Simulation summary

We ran r2SCANh on tiemannite (HgSe) ((111) in-plane biaxial strain of +2.4%) (remark: doubtful: the step to a band edge, which was taken from another method's bands, may not hold here) and found that its computed band gap is 0.25 eV. In the lab, unstrained HgSe (F-43m) shows a band gap of 0.0 eV (zero-gap material). When Al1 N2 Sc1 (R3̄m, no. 166) is calculated with BLYP (remark: doubtful: it includes the strain energy of another functional's geometry), the energy relative to the Cm order is -25.60 meV/atom. We ran r2SCAN+D3(BJ) on Sb8Se3Te (P3m1) and found that its energy of formation is -0.09 eV per atom. We ran r2SCAN+rVV10 on an ultrathin sheet of S3 Se1 V2 (+1% in-plane biaxial strain) (remark: doubtful) and found that its ionization potential is 5.99 eV. When w-BN ((112̄0) plane strained biaxially by +2%, remaining dimensions unchanged) is calculated with PBEsol, the mean distance to the nearest neighbour is 1.571 Å, the shortest distance from B to its first shell of neighbours is 1.571 Å and the longest distance from B to its first shell of neighbours is 1.608 Å. We ran PBEsol on Al3 Mn1 (Pm3̄m, no. 221) and found that its density of states within about 0.2 eV of the Fermi level is 0.522 states/eV per atom, its mean Fermi velocity is 4.344 10⁵ m/s, its spin polarisation near the Fermi level is -39.09 %, its shear modulus (Hill average) is 69.42 GPa, its Young's modulus (Hill average) is 173.9 GPa and its elastic constant C11 is 190.2 GPa. When Bi1 P1 Sr3 (Pm3̄m, no. 221) is calculated with PBEsol, the computed band gap is 0.00 eV. When Cd1 S2 Sn1 (P4mm, no. 99) is calculated with rev-vdW-DF2, the lattice constant a is 5.030 Å, the lattice constant c is 3.856 Å, the density is 5.025 g/cm³ and the mean distance to the nearest neighbour is 2.645 Å. We ran PET-OMat-S (machine-learned potential) on Pd1 Pt1 Si1 (P6̄2m, no. 189) and found that its bulk modulus is 189 GPa. When SnGe3Se4 (Pm) (+1.12% shear strain between [010] and [001]) is calculated with LAK, the mean electron mass is 0.24 electron masses. We ran PBE on HfTiSi4 (Amm2) and found that its lattice constant a is 3.619 Å, its lattice constant b is 3.612 Å, its lattice constant c is 14.12 Å, its density is 6.095 g/cm³, its mean distance to the nearest neighbour is 2.538 Å and its shortest distance from Si to its first shell of neighbours is 2.409 Å. We ran PBE on GeHf2O6 (C222) and found that its energy of formation is -2.70 eV per atom. When As2 Cl2 V1 W1 (P6̄m2, no. 187) (pressurized to 2 GPa) is calculated with LDA, the computed band gap is 0.00 eV. We ran r2SCAN+D3(BJ) on 1T-HfS₂ and found that its volume is 22.2 Å³ per atom. When CaCd2As2 (P-3m1) (+3% biaxial strain in the (0001) plane) is calculated with PBE, the strain normal to the (0001) plane is -2.034 %. We ran PBEsol on Co2 Ir1 Si6 (P3̄m1, no. 164) (remark: doubtful: it includes the strain energy of another functional's geometry) and found that its energy of formation is -0.54 eV per atom. When C3 Ge1 Si3 Sn1 (P3m1, no. 156) is calculated with r2SCAN (remark: doubtful: it includes the strain energy of another functional's geometry), the energy of formation is 0.22 eV per atom. We ran rev-vdW-DF2 on GaB4As5 (R3m) and found that its volume is 15.5 Å³ per atom. When Mo5 N6 Ta1 (C2/m, no. 12) ((001) plane strained biaxially by +3%, remaining dimensions unchanged) is calculated with MACE-MPA-0 (machine-learned potential), the energy relative to the unstrained cell is 44.28 meV/atom and the mean in-plane stress, positive in tension is 20.81 GPa. When Ag3 Au1 Cu2 Sn2 (Amm2, no. 38) (pressurized to 15 GPa) is calculated with LAK, the density of states within about 0.2 eV of the Fermi level is 0.245 states/eV per atom. When Cl2 Cs1 Na1 (R3̄m, no. 166) ((0001) in-plane biaxial strain of -1.5%) is calculated with PBE, the computed smallest direct gap is 4.632 eV. When Ga1 Te1 (R3m, no. 160) is calculated with PBEsol+D3(BJ) (remark: doubtful: it includes the strain energy of another functional's geometry), the energy relative to the P63mc structure is -2.20 meV/atom. We ran r2SCAN on fluorite-type PtIn₂ and found that its density of states within about 0.2 eV of the Fermi level is 0.376 states/eV per atom and its mean Fermi velocity is 11.64 10⁵ m/s. When Al1 Ga3 P4 (Cm, no. 8) ((010) plane strained biaxially by +2%, remaining dimensions unchanged) is calculated with PBEsol (remark: doubtful), the mean electron mass is 0.35 electron masses. When CdZn5S6 (P3m1) is calculated with LDA, the computed band gap is 1.38 eV. We ran PBEsol on Si6 Sn5 (C2/c, no. 15) (pressurized to 6 GPa) and found that its volume is 19.7 Å³ per atom. When NiO (Fm-3m) (-1% biaxial strain in the (001) plane) is calculated with MACE-MPA-0 (machine-learned potential) (remark: not the ground state), the volume is 9.5 Å³ per atom. Experiment gives unstrained NiO (Fm-3m) a volume of 9.12 Å³/atom (diffraction). We ran LDA on As5 Ga3 In2 (R3m, no. 160) ((0001) in-plane biaxial strain of -2%) and found that its computed band gap is 0.00 eV. As measured, Ga0.6In0.4As (alloy, F-43m) has a band gap of 0.9 eV (polycrystal, direct, n-type, extrapolated to 0 K, optical absorption). When Al2 Co5 Ga3 (R3̄m, no. 166) is calculated with PBE, the density of states at the Fermi level is 0.565 states/eV per atom. When delafossite YCuO₂ (R3̄m, no. 166) (uniaxial ε_[0001] = +1%, ε⊥ = 0) is calculated with PBE0, the computed band gap is 4.73 eV. In the lab, unstrained YCuO2 (phase not stated) shows an optical gap of 3.5 eV. We ran LAK on RuMoS5 (I4mm) (remark: doubtful: it includes the strain energy of another functional's geometry) and found that its energy of formation is 0.09 eV per atom. When C1 Hf1 N5 Ti5 (Cm, no. 8) (+0.5% uniaxial deformation along [100]) is calculated with PBE, the volume is 10.1 Å³ per atom.